Computed values

Task: estimate the r²SCAN result for Cs6CdSe4 (space group P63mc).
Answer: cell volume per atom 42.8 Å^3/atom

Task: estimate the r²SCAN+rVV10 result for SrCaSi (space group Pnma).
Answer: cell volume per atom 29.9 Å^3/atom
In experiments on it, the volume is 30.63 Å³/atom (diffraction).

Task: estimate the r²SCAN result for NaLiAg2Ge2 (space group Imm2).
Answer: cell volume per atom 19.3 Å^3/atom

Q: What does r²SCAN give for the Rh-Sn compound RhSn₂ (space group I4/mcm)?
A: The cell volume per atom is 19.7 Å^3/atom.
As measured, RhSn2 (I4/mcm) has a volume of 19.37 Å³/atom (diffraction).

Q: What does HSE06+D3 give for NaGeSiN3 (space group Cm)?
A: The cell volume per atom is 11.0 Å^3/atom.

Q: What does r²SCAN+rVV10 give for Ho₂NBr₂ (space group R3̄m)?
A: The cell volume per atom is 21.7 Å^3/atom.

Task: estimate the r²SCAN result for Ca2ZnAsN (space group P4/mmm).
Answer: cell volume per atom 18.5 Å^3/atom

Q: What does r²SCAN give for Co3V2O8 (space group Cmce)?
A: The cell volume per atom is 10.8 Å^3/atom.
Measurements on it find a volume of 11.07 Å³/atom (diffraction).

Task: estimate the r²SCAN result for ZnAl2S4 (space group Fd-3m).
Answer: cell volume per atom 17.9 Å^3/atom
In experiments on it, the volume is 17.88 Å³/atom (diffraction).

Q: What does r²SCAN+rVV10 give for NaCu(CO3)(SO4) (space group P21)?
A: The cell volume per atom is 13.4 Å^3/atom.

Task: estimate the r²SCAN result for α-TeO2 (space group P41212) (no spin).
Answer: cell volume per atom 15.1 Å^3/atom
Experiment gives TeO2 (P41212) a volume of 14.66 Å³/atom (diffraction).

Task: estimate the r²SCAN+rVV10 result for the Fe-Ni compound Fe₂Ni₃ (space group I4/mmm).
Answer: cell volume per atom 10.9 Å^3/atom

Q: What does r²SCAN give for magnesium nickel antimonide (MgNiSb₂) (space group P3̄m1)?
A: The cell volume per atom is 21.2 Å^3/atom.

Q: What does r²SCAN+rVV10 give for Cu₂HgGeTe₃S (space group Cm)?
A: The cell volume per atom is 25.9 Å^3/atom.

Task: estimate the r²SCAN+rVV10 result for DyPoBr (space group Pmmn).
Answer: cell volume per atom 35.9 Å^3/atom

Q: What does r²SCAN give for lanthanum cobalt germanide (LaCoGe) (space group P4/nmm)?
A: The cell volume per atom is 21.2 Å^3/atom.
As measured, it has a volume of 20.60 Å³/atom (diffraction).

Task: estimate the HSE06+D3 result for CuAl₂AsSe₂ (space group I4̄m2).
Answer: cell volume per atom 21.4 Å^3/atom

Task: estimate the r²SCAN result for lanthanum nickel copper silicide (LaNiCuSi₂) (space group I4̄m2).
Answer: cell volume per atom 16.6 Å^3/atom

Task: estimate the HSEsol result for barium zirconium tungsten oxide (Ba₂₄Zr₅WO₃₆) (space group P3̄).
Answer: cell volume per atom 17.6 Å^3/atom

Q: What does HSE06+D3 give for Ag2Al2Se3S (space group C2)?
A: The cell volume per atom is 22.8 Å^3/atom.

Q: What does r²SCAN give for vanadium manganese iron silicide (VMnFe₄Si₂) (space group R3̄m)?
A: The cell volume per atom is 10.8 Å^3/atom.

Task: estimate the r²SCAN+rVV10 result for Ge4Se3S (space group P-1).
Answer: cell volume per atom 23.0 Å^3/atom

Q: What does r²SCANh give for CaAuBi (space group F-43m)?
A: The cell volume per atom is 27.3 Å^3/atom.
Experimentally, it has a volume of 26.80 Å³/atom (diffraction).

Task: estimate the r²SCAN+rVV10 result for Cd₂Ge₂AsP₃ (space group C2).
Answer: cell volume per atom 22.9 Å^3/atom